When Fr2CuBr5 in #123 is calculated with r²SCAN, the formation energy is -1.25 eV per atom. When ordered Ga0.5Al0.5As in #156 is calculated with GGA-PBEsol, the lattice constant a is 4.001 Å, the lattice constant c is 6.585 Å, the density is 4.485 g/cm³ and the mean distance to the nearest neighbour is 2.454 Å. When AcScTeO6 in #149 (-1% axial strain in the [0001] direction) is calculated with GGA-PBEsol, the calculated band gap is 2.88 eV. We ran LDA on 1T-MoTe2 in #164 and found that its density of states within about 0.2 eV of the Fermi level is 0.407 states/eV per atom and its mean Fermi velocity is 3.213 10⁵ m/s. We ran r²SCAN+D3(BJ)-ATM on Al4CO4 in #36 (under biaxial strain of -0.5% in the (001) plane) and found that its energy relative to the unstrained cell is 0.501 meV/atom and its mean in-plane stress, positive in tension is -1.307 GPa. When TiMoN2 in #38 is calculated with PET-OMat-S (machine-learned potential), the shear modulus (Hill average) is 214.4 GPa, the Young's modulus (Hill average) is 524.8 GPa, the Poisson's ratio (Hill average) is 0.224, the longitudinal speed of sound in a polycrystal is 9.132 km/s, the transverse speed of sound in a polycrystal is 5.449 km/s and the elastic Debye temperature is 836.9 K. When ordered PbSe0.25Te0.75 in #123 (under biaxial strain of -1.5% in the (110) plane) is calculated with MACE-MPA-0 (machine-learned potential), the volume is 33.3 Å³ per atom. We ran PET-OMat-S (machine-learned potential) on TiNb2Mo3 in Cmmm and found that its volume is 16.6 Å³ per atom. We ran PET-MAD-S 1.6 (machine-learned potential) on double perovskite NaLa2TaO6 (+2% axial strain in the [100] direction) and found that its energy relative to the unstrained cell is 2.489 meV/atom and its uniaxial stress, positive in tension is 2.938 GPa. We ran LAK on Mo3Ru in #223 and found that its calculated band gap is 0.00 eV. In the lab, Mo3Ru (Pm-3n) shows a band gap of 0 eV (A15, a metal, no gap). We ran HSE12s on monoclinic Ga2S3 and found that its calculated band gap is 3.04 eV. In the lab, it shows a band gap of 3.05 eV (monoclinic, single crystal, 300 K, thermoreflectance). We ran evGW@r²SCAN on Sn3GeO8 in Pmmm and found that its calculated band gap is 3.41 eV. We ran LDA on TaP in #109 and found that its lowest optical phonon at the zone centre (negative if imaginary) is 145.6 cm⁻¹. When MgScRh4 in #216 (constrained to the MgLaRh4 lattice) is calculated with PBEsol+DMFT, the calculated band gap is 0.00 eV. We ran HSE on CsKO2Cl in #8 and found that its density of states within about 0.2 eV of the Fermi level is 0.865 states/eV per atom, its shear modulus (Hill average) is 4.68 GPa, its Young's modulus (Hill average) is 12.76 GPa, its Poisson's ratio (Hill average) is 0.363, its longitudinal speed of sound in a polycrystal is 2.767 km/s and its transverse speed of sound in a polycrystal is 1.282 km/s. When HgO2 in #205 (under an applied pressure of 5 GPa) is calculated with MACE-MPA-0 (machine-learned potential) (remark: without LO-TO splitting), the highest zone-center phonon is 744 cm⁻¹. When K2TeO4 in #139 is calculated with SevenNet-l3i5 (machine-learned potential), the shear modulus (Hill average) is 36.74 GPa, the Young's modulus (Hill average) is 89.95 GPa, the elastic constant C11 is 175.1 GPa, the elastic constant C12 is 15.46 GPa, the elastic constant C13 is 18.09 GPa and the elastic constant C33 is 73.05 GPa. When KAg2Cu3P2 in #166 is calculated with GGA-PBEsol, the elastic constant C33 is 19.16 GPa, the elastic constant C44 is 25.38 GPa, the Poisson's ratio (Hill average) is 0.230, the longitudinal speed of sound in a polycrystal is 3.272 km/s, the transverse speed of sound in a polycrystal is 1.939 km/s and the elastic Debye temperature is 243.1 K. When ZnCu2SnTe3Se in #8 is calculated with r²SCAN, the volume is 27.2 Å³ per atom. We ran HSE on ordered W0.5Mo1.5Ta in #35 (remark: without LO-TO splitting) and found that its highest zone-center phonon is 257 cm⁻¹. When La3Y2LuSb3Bi3 in #8 is calculated with r²SCAN+rVV10, the density of states within about 0.4 eV of the Fermi level is 0.130 states/eV per atom. When Zr2CoAl8 in P4/mmm is calculated with EAM (force field) (remark: doubtful: it relaxed to a cell whose proportions differ from the given one's by over 8%), the elastic constant C44 is 15.06 GPa, the Poisson's ratio (Hill average) is 0.414, the longitudinal speed of sound in a polycrystal is 4.439 km/s, the transverse speed of sound in a polycrystal is 1.698 km/s and the elastic Debye temperature is 218.3 K. We ran r²SCAN on ordered InSn0.5Ge0.5S2 in #10 and found that its formation energy is -0.39 eV per atom. When CGe12Si3 in P3m1 is calculated with rVV10 (remark: doubtful: it includes the strain energy of another functional's geometry), the formation energy is 0.20 eV per atom. When SnZn4Te5 in #156 is calculated with GGA-PBEsol (remark: without LO-TO splitting), the highest zone-center phonon is 192 cm⁻¹. We ran PBE0 on BaSrZnP2 in #36 (remark: without LO-TO splitting) and found that its highest zone-center phonon is 278 cm⁻¹. We ran vdW-DF-cx on Rh7In in #225 and found that its volume is 14.3 Å³ per atom. When ordered SrPtSi1.5Ge1.5 in #5 is calculated with r²SCAN, the density is 7.352 g/cm³, the mean distance to the nearest neighbour is 2.613 Å, the lattice constant a is 6.233 Å, the lattice constant b is 10.09 Å, the lattice constant c is 6.233 Å and the β of the conventional cell is 90.87 °. We ran MACE-MPA-0 (machine-learned potential) on Ca2Pd3Ga in #166 and found that its formation energy is -0.80 eV per atom. When Cs2Pt3Se4 in #69 is calculated with LDA (remark: doubtful: it includes the strain energy of another functional's geometry), the formation energy is -0.68 eV per atom. When RaAlInTe4 in I222 (-2.4% uniaxial strain along [100]) is calculated with PET-MAD-S 1.6 (machine-learned potential) (remark: without LO-TO splitting), the highest zone-center phonon is 304 cm⁻¹. We ran rVV10 on CuAlTe2 in Pm and found that its electron effective mass is 0.41 electron masses.